orthorhombic calcium cerium selenide (CaCe3Se4) (space group Cmmm) / DFT-r2SCAN / largest local spin magnetic moment μ_spin: 0.912 μ_B
orthorhombic ordered MoAs0.5P0.5 (space group Pmm2), 1:1 superlattice / DFT-HSE06 / calculated E_g: 0.00 eV
MnSe (space group P63/mmc) / DFT (LDA) (remark: not the ground state) / calculated E_g: 0.00 eV [observed: MnSe (NaCl type, Fm-3m): band gap 2.5 eV]
silicon phosphide, free-standing 2D crystal / vdW-DF3-opt2 / electron affinity χ: 4.62 eV
rhombohedral ordered Zn0.5Cd0.5Se (space group R3m), 1:1 superlattice / Stillinger-Weber (force field) / G_VRH: 30.04 GPa / VRH Young's modulus: 77.28 GPa / ν_VRH: 0.286 / longitudinal wave velocity of the polycrystalline aggregate: 4.248 km s⁻¹ / transverse sound velocity v_t of the polycrystalline aggregate: 2.325 km s⁻¹ / Debye temperature Θ_D from the average sound velocity: 263.7 K
cubic iron cobalt ruthenium germanide (FeCoRuGe) (space group F-43m), 1:1 superlattice / TM / calculated E_g: 0.00 eV
trigonal calcium tin selenide (CaSn2Se3) (space group P-3m1) / DFT-PBEsol / volume per atom: 26.4 Å³/atom
cubic triiron aluminide (space group Fm-3m) / RPA@PBEsol (remark: doubtful: it includes the strain energy of another functional's geometry) / E_form: -0.15 eV/atom [observed: formation enthalpy -78 kJ/mol (assessed experimental data)]
triclinic InHS (space group P-1) / r²SCAN+D3(BJ) / electron band mass: 0.33 m₀
orthorhombic Nb-Ni compound NbNi2 (space group Immm) / DFT-PBEsol / near-Fermi-level density of states (DOS, window half-width ≈ 0.4 eV): 0.745 states/eV per atom
AuCuCoSn (space group Pmmm) / DFT-PBEsol / volume per atom: 14.6 Å³/atom
orthorhombic Ta-Fe-Ru compound Ta6FeRu (space group Amm2), 1:1 superlattice / DFT-HSE06 / near-Fermi-level density of states (DOS, window half-width ≈ 0.4 eV): 0.500 states/eV per atom
Co2NiPtCu6 (space group Pm) / PET-OMat-S (machine-learned potential) / volume per atom: 12.0 Å³/atom
HfMoTa2O8 (space group P2/m), 2 + 2 superlattice / DFT (LDA) (remark: doubtful: it includes the strain energy of another functional's geometry) / E_form: -2.86 eV/atom
BaPtGaSnGe (space group Aem2), 1 + 1 superlattice / DFT (LDA) (remark: doubtful: it includes the strain energy of another functional's geometry) / E_form: -0.72 eV/atom
orthorhombic Ta-Ti-Ru compound TaTiRu2 (space group Pmma), 1:1 superlattice / DFT-r2SCAN / near-Fermi-level density of states (DOS, window half-width ≈ 0.4 eV): 0.659 states/eV per atom